When HgS (P3221) is measured, the volume is 23.55 Å³/atom (diffraction).
Q: What does HSE06+D3(BJ) give for cinnabar (HgS) (P3221)?
A: The average volume per atom is 22.9 Å³/atom.

Q: What does HISS give for Cs5H4F (C2/m)?
A: The average volume per atom is 30.7 Å³/atom.

Q: What does r2SCAN give for TaZr5 (P-62m)?
A: The average volume per atom is 22.5 Å³/atom.

Q: What does LAK give for BaTeSe2 (P4mm) (+1% biaxial strain in the (001) plane)?
A: The average volume per atom is 33.7 Å³/atom.